DFT results

compound; space group; case; method; remark; result; experiment
Cd2PCl; -; sheet; PBE+D3; doubtful; EA 4.37 eV; -
MoSeTe; P6_3mc; -; PBE+D3(BJ); -; bulk modulus B0 53 GPa; -
ordered Na2S0.5Se0.5; P4/mmm; +2% (001) biaxial strain, out-of-plane dimension fixed; GW (G0W0@PBE); -; calculated smallest direct gap 3.757 eV; -
Hf5NbCN5; P3m1; at 8 GPa; LDA; -; mean density of states in a window of roughly ±0.4 eV centred on EF 0.291 states/eV per atom; -
ZrRu2N3; P-3m1; -; MACE-MPA-0 (machine-learned potential); without LO-TO splitting; top zone-centre optical mode 417 1/cm; -
Pb2RuSbO6; P4/mmm; at 4 gigapascals; PBE; -; average volume per atom 13.1 Å^3/atom; -
InSbTe3; P-1; -; PBEsol+D3(BJ); doubtful: it includes the strain energy of another functional's geometry; formation energy from the elements -0.16 eV/atom; -
inverse spinel Ga2MgO4; Imma; +0.75% uniaxial strain parallel to [001]; PBEsol; doubtful: the differences between the cells may be largely numerical noise or rounding; electron band mass 0.26 m_e; -
AgNa4Cl5; Immm; -1.5% [010] uniaxial strain, lateral dimensions fixed; PET-OMat-S (machine-learned potential); -; "E(ε) − E(0) 0.816 meV atom⁻¹; uniaxial normal stress (compression negative) -0.790 GPa"; -
ordered Hf0.5Ti0.5O2; Pc; +0.5% uniaxial strain parallel to [100]; GLLB-SC; -; calculated smallest direct gap 5.136 eV; -
ordered Hf0.5Zr0.5O2; R-3m; -; PBE; -; average volume per atom 11.0 Å^3/atom; -
cubic CsPbBr3; Pm-3m; +1.5% shear strain between [110] and [001]; GLLB-SC; -; hole effective mass (harmonic mean over directions) 0.179 m_e; unstrained CsPbBr3 (Pnma): hole mass 0.26 m_e (angle-resolved photoelectron spectroscopy)
CdSb; Pbca; -; PBEsol; -; "lattice parameter along the a axis 6.444 Å; unit cell dimension b 8.255 Å; unit-cell parameter c 8.550 Å; mass density 6.840 g/cc; average nearest-neighbor distance 2.801 Å"; a = 6.471, b = 8.253, c = 8.526 Å (quoted from Almin, on the paper's own axes), density 6.92 g/cm³ (orthorhombic)
Cr6BPb5C; Amm2; -; PBE; -; average volume per atom 17.8 Å^3/atom; -
ordered Cu3Ta0.5Nb0.5S4; P-42m; -; PET-OMAD-S (machine-learned potential); -; formation energy from the elements -0.63 eV/atom; -
LiAsF6; R-3; +3% biaxial strain in the (10-10) plane; PBE; -; electron band mass 1.25 m_e; -
Co5MgF12; Cmmm; -; PBE+U; -; highest spin magnetic moment among all atomic sites 2.790 Bohr magnetons; -
Ga3CdZn2Sc3O12; Cm; -1% uniaxial strain parallel to [010]; HSE06; -; calculated smallest direct gap 3.919 eV; -
L10 AgAu; -; -3% uniaxial strain parallel to [100]; PBE; -; "mean density of states in a window of roughly ±0.2 eV centred on EF 0.274 states/eV per atom; mean Fermi speed 12.80 10⁵ m/s; uniaxial normal stress (compression negative) -3.365 GPa"; -
orthorhombic InLiSe2; -; ε_biax = -2% in the (010) plane; PBEsol; -; "lattice parameter along the a axis 7.079 Å; unit cell dimension b 8.616 Å; unit-cell parameter c 6.681 Å; mass density 4.560 g/cc; average nearest-neighbor distance 2.522 Å; shortest In–X distance (X in the first shell) 2.580 Å"; "InLiSe2 (Pna21): a = 7.195 Å (powder X-ray diffraction, on the paper's own axes); unstrained InLiSe2 (orthorhombic, Pna21): density 4.47 g/cm³"
ordered W0.5Mo0.5N; Pmm2; -; revTPSS; -; mean Fermi speed 5.368 10⁵ m/s; -
ordered Mg0.5Zn0.5O; Pmn2_1; ε_biax = -0.8% in the (001) plane; PBE; without LO-TO splitting; top zone-centre optical mode 539 1/cm; -
ordered WTe0.5Se1.5; -; two-dimensional crystal; optB88-vdW; -; lowest optical phonon frequency at Γ (imaginary shown as negative) 86.16 1/cm; -
RbLaSi4; Pmmm; -; r2SCAN; doubtful: it includes the strain energy of another functional's geometry; formation energy from the elements -0.27 eV/atom; -